Task: estimate the PBEsol+SOC result for Fe2PtNi9 [P4/mmm, No. 123].
Answer: net magnetic moment μ 0.95 μ_B/atom

Q: What does DFT-PBEsol give for TaMoIr2Co4 [Cmmm] (+1.5% uniaxial strain along [001])?
A: The net magnetic moment μ is 0.11 μ_B/atom.

Q: What does vdW-DF-C09 give for Co6N [P-31m, No. 162] (ferromagnetically ordered)?
A: The net magnetic moment μ is 1.09 μ_B/atom.

Task: estimate the BLYP result for BaFePtP2 [F222, No. 22].
Answer: net magnetic moment μ 0.00 μ_B/atom

Task: estimate the PBEsol+SOC result for Sr2MnTaO6 [Fm-3m, No. 225].
Answer: net magnetic moment μ 0.40 μ_B/atom

Q: What does optB86b-vdW give for CoMn2TaO6 [P1, No. 1]?
A: The net magnetic moment μ is 0.20 μ_B/atom.

Q: What does PBEsol+SOC give for Ce2STeH2 [P-3m1]?
A: The net magnetic moment μ is 0.32 μ_B/atom.

Task: estimate the DFT-HSE06 result for BeMnS2 [I-42d] (at 1.5 GPa).
Answer: net magnetic moment μ 0.00 μ_B/atom

Q: What does DFT-r2SCAN give for YbMnIn5 [P4/mmm, No. 123] (remark: 4f moments left out)?
A: The net magnetic moment μ is 0.50 μ_B/atom.

Task: estimate the r2SCAN+rVV10 result for VPt2Se3Te3 [Cm, No. 8].
Answer: net magnetic moment μ 0.20 μ_B/atom

Task: estimate the WC result for TlNiAlF6 [P312, No. 149] ((0001) plane strained biaxially by +2.4%).
Answer: net magnetic moment μ 0.22 μ_B/atom

Task: estimate the DFT-PBEsol result for Fe7Co [Fm-3m, No. 225] (remark: doubtful).
Answer: net magnetic moment μ 0.38 μ_B/atom

Task: estimate the vdW-DF2 result for MnCoPtAl [F-43m, No. 216] ((110) plane strained biaxially by +1%).
Answer: net magnetic moment μ 1.25 μ_B/atom

Task: estimate the DFT-r2SCAN result for MnZn3S2Te2 [R-3m].
Answer: net magnetic moment μ 0.63 μ_B/atom

Q: What does HISS give for HgCoC4N4Se4 [I-4] (+1.6% biaxial strain in the (001) plane)?
A: The net magnetic moment μ is 0.21 μ_B/atom.

Task: estimate the DFT-r2SCAN result for CrAg3Te4 [P-43m, No. 215] (lattice fixed to that of CrAg3Se4).
Answer: net magnetic moment μ 0.19 μ_B/atom

Task: estimate the vdW-DF-cx result for CrRhPtPd [P4mm, No. 99].
Answer: net magnetic moment μ 0.00 μ_B/atom

Q: What does DFT-HSE06 give for U3Si2C2 [I4/mmm, No. 139]?
A: The net magnetic moment μ is 0.74 μ_B/atom.

Task: estimate the DFT (LDA) result for Sr3Fe3Si2NbO14 [P321, No. 150] (parallel magnetic moments) (remark: doubtful: the cell isn't fully relaxed).
Answer: net magnetic moment μ 0.65 μ_B/atom

Task: estimate the r2SCAN+rVV10 result for CrSb3Se6S2 [C2/m].
Answer: net magnetic moment μ 0.18 μ_B/atom

Q: What does DFT-r2SCAN give for ZrFeS2 [Pmma] (remark: not the ground state)?
A: The net magnetic moment μ is 0.72 μ_B/atom.

Q: What does GAM give for SrMnSn [P4/nmm]?
A: The net magnetic moment μ is 0.00 μ_B/atom.

Q: What does rMS-RPBEl give for Ce2IrGe [P2_1/m, No. 11] (lattice fixed to that of La2IrGe)?
A: The net magnetic moment μ is 0.30 μ_B/atom.

Task: estimate the DFT-HSE06 result for EuI3O9 [P21/c].
Answer: net magnetic moment μ 0.46 μ_B/atom

Q: What does DFT-r2SCAN give for Co2CuAl [P4/mmm]?
A: The net magnetic moment μ is 0.65 μ_B/atom.

In the lab, Fe0.25Co0.25Ni0.25Pt0.25 (alloy, Fm-3m) shows a saturation moment per atom of 1.456 μB (50 K, isothermal magnetization curve).
Q: What does DFT-PBEsol give for FeCoPtNi [P2/m, No. 10]?
A: The net magnetic moment μ is 1.36 μ_B/atom.

Task: estimate the DFT-r2SCAN result for Mn3CoFe6Ni6 [I4mm, No. 107] (+1.5% strain applied along the [001] axis).
Answer: net magnetic moment μ 2.09 μ_B/atom

Experiment gives LaCoO3 (phase not stated) a saturation moment per atom of 0.14 μB (epitaxial film under tensile strain).
Task: estimate the DFT-PBEsol result for LaCoO3 [Imma, No. 74] (under an applied pressure of 6 GPa).
Answer: net magnetic moment μ 0.20 μ_B/atom

Task: estimate the DFT-HSE06 result for LaCuF6 [R-3].
Answer: net magnetic moment μ 0.25 μ_B/atom

Task: estimate the DFT-PBEsol result for RbRuO3 [P2_1/c, No. 14] (lattice fixed to that of KRuO3) (remark: doubtful).
Answer: net magnetic moment μ 0.20 μ_B/atom

Task: estimate the PBEsol+SOC result for Pd3NiAu2 [P4/mmm, No. 123] (ferromagnetic (001) sheets with alternating magnetization).
Answer: net magnetic moment μ 0.00 μ_B/atom

Q: What does DFT-PBEsol give for Hf2Mn3Fe [R-3m, No. 166] ((10-10) plane strained biaxially by +0.75%)?
A: The net magnetic moment μ is 0.54 μ_B/atom.